Relaxed structures from a DFT study of 2H-WSe2 (P63/mmc) with Te on 6.25% of the Se sites (2.0×10²¹ cm⁻³); bulk layered crystal, periodic array of neutral dopants, at the undoped r2SCAN+rVV10 lattice

They can include metastable forms, forms that only their symmetry keeps from distorting, and reference structures, such as a clean host or a free molecule. Many lattices were held, and may come from another functional.

A doped cell (W8TeSe15), relaxed in r2SCAN+rVV10 on the undoped crystal's lattice:
{"group": "P3m1", "cell": {"a": 6.6, "c": 13.151}, "sites": [["Se", "1a", 0, 0, 0.1198], ["Se", "1a", 0, 0, 0.3738], ["Se", "1b", "1/3", "2/3", 0.8781], ["Se", "3d", 0.0004, 0.5002, 0.12], ["Se", "3d", 0.3322, 0.1661, 0.8807], ["Se", "3d", 0.3331, 0.1666, 0.6264], ["Se", "3d", 0.5006, 0.0012, 0.3734], ["Te", "1b", "1/3", "2/3", 0.6096], ["W", "1a", 0, 0, 0.7533], ["W", "1b", "1/3", "2/3", 0.2472], ["W", "3d", 0.3329, 0.1665, 0.2466], ["W", "3d", 0.5018, 0.0035, 0.7536]]}
